Computed values

SrNiCuZn (space group R3m)
functional: MACE-MPA-0 (machine-learned potential)
lowest zone-center optical phonon frequency (negative if imaginary): 62.11 cm-1

Li$_5$PS$_4$Cl$_2$ (space group Amm2)
functional: DFT (PBEsol)
formation energy per atom: -1.26 eV per atom

C$_4$H$_6$Cl$_{10}$Si$_4$ (space group P$\bar{1}$)
functional: r2SCAN+D3(BJ)
hole conductivity effective mass (directional harmonic mean): 2.045 m0

Co2FeAl (space group Fm-3m), +2.4% biaxial strain in the (110) plane
functional: DFT (PBEsol)
density: 7.255 g/cm³
average nearest-neighbor distance: 2.429 Å
minimum distance from Al to its nearest neighbors: 2.434 Å
longest Al bond length in the first coordination shell: 2.490 Å
ε$_⊥$ (normal to the (110) plane): -1.493 %

Mg$_2$ScPd$_3$ (space group P4/mmm)
functional: vdW-DF-C09
formation energy per atom: -0.80 eV per atom

Li$_2$HCl (space group R$\bar{3}$m), +1% biaxial strain in the (0001) plane
functional: WC
average volume per atom: 13.2 A^3/atom

AlNbO$_4$ (space group P2$_1$2$_1$2)
functional: DFT-LDA
calculated lowest direct band-gap energy E$_{dir}$: 2.544 eV

Hf$_2$NbGe$_2$ (space group P4/mbm)
functional: PET-OMat-S (machine-learned potential)
average volume per atom: 18.2 A^3/atom

SiC (space group P3m1), +1.5% shear strain between [11-20] and [0001]
functional: DFT (r2SCAN)
hole conductivity effective mass (directional harmonic mean): 0.597 m0
median photon energy of the optical transitions: 8.001 eV
strain energy: 1.264 meV per atom
shear component of the stress tensor: 2.616 GPa
experimental value: unstrained SiC (phase not stated): hole mass = 1 m_e (mean value)

CO2 (space group Cmce), at 1 GPa
functional: DFT (r2SCAN)
calculated energy band gap: 7.28 eV

FeCo$_2$Ni (space group P4/mmm)
functional: PBEsol+SOC
near-Fermi-level density of states (DOS, window half-width ≈ 0.2 eV): 0.943 states/eV per atom
largest atomic spin magnetic moment: 2.598 μB
highest atom-resolved orbital moment m$_L$ in absolute value: 0.073 μB

ScZr$_2$Au$_3$Al$_3$ (space group Amm2), -1% biaxial strain in the (001) plane
functional: rSCAN
near-Fermi-level density of states (DOS, window half-width ≈ 0.2 eV): 0.357 states/eV per atom

NaGaCr$_2$O$_8$ (space group C2/m), +3.6% biaxial strain in the (100) plane
functional: DFT (r2SCAN)
average volume per atom: 13.8 A^3/atom

WNi3 (space group P63/mmc), +2.4% biaxial strain in the (11-20) plane
functional: PET-OMat-S (machine-learned potential)
average volume per atom: 12.2 A^3/atom

RhCo$_2$Cu$_2$Al (space group Imm2)
functional: hybrid DFT (HSE06)
calculated energy band gap: 0.00 eV

Y$_2$CoMnO$_6$ (space group R$\bar{3}$)
functional: PET-OMat-S (machine-learned potential)
remark: without LO-TO splitting
highest phonon wavenumber at q = 0 (without LO–TO splitting): 577 cm-1
experimental value: Y2CoMnO6 (P21/c): highest zone-centre phonon = 634 cm⁻¹ (polycrystal, 10 K, Raman)